{"formula": "ZrTaB2N", "sg": "R3m", "xc": "r²SCAN", "V/N [Å^3/atom]": 10.3}
{"formula": "Pd-Cu-Be compound PdCuBe2", "sg": "Fm-3m", "xc": "GGA-PBE", "V/N [Å^3/atom]": 10.7}
{"formula": "thallium niobium sulfide (Tl2Nb3S6)", "sg": "R32", "xc": "r²SCAN+rVV10", "V/N [Å^3/atom]": 21.6}
{"formula": "NdYSbTe3", "sg": "P4/nmm", "xc": "r²SCAN+rVV10", "V/N [Å^3/atom]": 29.3}
{"formula": "caesium auride oxide (Cs3AuO)", "sg": "R-3", "xc": "r²SCAN+rVV10", "V/N [Å^3/atom]": 36.8, "lab value": "Cs3AuO (P63/mmc): volume 37.49 Å³/atom (diffraction)"}
{"formula": "MgGa2As2Se4", "sg": "P-3m1", "xc": "optB86b-vdW", "V/N [Å^3/atom]": 24.6}
{"formula": "Rb2SbClF4", "sg": "Cmcm", "xc": "r²SCAN", "V/N [Å^3/atom]": 20.8}
{"formula": "Sc3Be4Si2B2", "sg": "I4/mmm", "xc": "GGA-PBEsol", "V/N [Å^3/atom]": 11.9}
{"formula": "yttrium cobalt boride (YCo2B2)", "sg": "I4/mmm", "xc": "r²SCAN+rVV10", "V/N [Å^3/atom]": 11.6, "lab value": "volume 11.84 Å³/atom (diffraction)"}
{"formula": "lithium hydride (Li4H)", "sg": "Pm-3m", "xc": "r²SCAN", "V/N [Å^3/atom]": 15.1}
{"formula": "B2 YbAu", "xc": "r²SCAN+rVV10", "V/N [Å^3/atom]": 22.1, "lab value": "volume 22.62 Å³/atom (diffraction)"}
{"formula": "Y-Al compound YAl", "sg": "Cmcm", "xc": "r²SCAN", "V/N [Å^3/atom]": 24.8}
{"formula": "barium mercury arsenide (Ba2HgAs2)", "sg": "Pmmn", "xc": "r²SCAN", "V/N [Å^3/atom]": 32.8}
{"formula": "lutetium iridium beryllium boride (LuIr2BeB)", "sg": "P4/mmm", "xc": "r²SCAN", "V/N [Å^3/atom]": 14.3}
{"formula": "lithium metaphosphate (LiPO3)", "sg": "Cc", "xc": "r²SCAN+rVV10", "V/N [Å^3/atom]": 13.5, "lab value": "LiPO3 (P21/c): volume 11.91 Å³/atom (diffraction)"}
{"formula": "Be2SiS4", "sg": "I-4", "xc": "r²SCAN", "V/N [Å^3/atom]": 16.9}
{"formula": "mercury hafnium chloride (Hg3HfCl6)", "sg": "P-1", "xc": "rev-vdW-DF2", "V/N [Å^3/atom]": 26.8}
{"formula": "Zr-Ru-Bi compound Zr6RuBi2", "sg": "P-62m", "xc": "r²SCAN", "V/N [Å^3/atom]": 22.6}
{"formula": "RhReAs2Te2", "sg": "P-1", "xc": "r²SCAN+rVV10", "V/N [Å^3/atom]": 20.2}
{"formula": "Na-Au-Cd compound Na4AuCd", "sg": "I422", "xc": "GGA-PBEsol", "V/N [Å^3/atom]": 26.8}
{"formula": "Ba8CaTe3O18", "sg": "P-3", "xc": "r²SCAN", "V/N [Å^3/atom]": 16.4}
{"formula": "KAsSe2", "sg": "Ama2", "xc": "r²SCAN", "V/N [Å^3/atom]": 34.9, "lab value": "KAsSe2 (P1): volume 30.79 Å³/atom (diffraction)"}
{"formula": "gadolinium tantalum hydride (GdTa3H8)", "sg": "Pm-3m", "xc": "r²SCAN", "V/N [Å^3/atom]": 8.5}
{"formula": "ThCuGeP", "sg": "P4/nmm", "xc": "r²SCAN", "V/N [Å^3/atom]": 19.2}